cubic Laves phase Au2Pb was studied in r2SCAN, where its mean atomic volume equals 21.9 Å³/atom. Experimentally, it has a volume of 20.75 Å³/atom (diffraction). Tl2LiBiCl6 (space group P4/mmm, tetragonal) was studied in PET-OMat-S (machine-learned potential) (remark: without LO-TO splitting), where its highest Γ-point phonon frequency equals 242 1/cm. InGa2N3 (space group R3) (+2.4% biaxial strain in the (0001) plane, other dimensions held) was studied in PBE0@PBE, where its theoretical bandgap energy equals 2.14 eV. Pt4GeSi3 (space group Pm) was studied in SCAN, where its electronic density of states near the Fermi level (within about 0.2 eV) equals 0.217 states/eV per atom. Within PBE+D3(BJ), antimony(III) telluride (space group R-3m, rhombohedral) (+4.5% uniaxial strain along [11-20], other dimensions held) (remark: without LO-TO splitting) is found to have a highest Γ-point phonon frequency of 160 1/cm. Experimentally, unstrained Sb2Te3 (rhombohedral, R-3m) has a highest zone-centre phonon of 165 cm⁻¹ (Raman spectroscopy). HfV2TiSi8 (space group Cm, monoclinic) was studied in PBEsol, where its theoretical bandgap energy equals 0.00 eV. Within PBEsol, ordered Sn0.5Si0.5O2 (space group C2/m, monoclinic) (-2% biaxial strain in the (100) plane) is found to have a CBM effective mass of 0.56 m0. Within PBE, Zr3Fe8Al (space group R3m, rhombohedral) is found to have a maximum site-projected spin moment of 1.910 Bohr magnetons.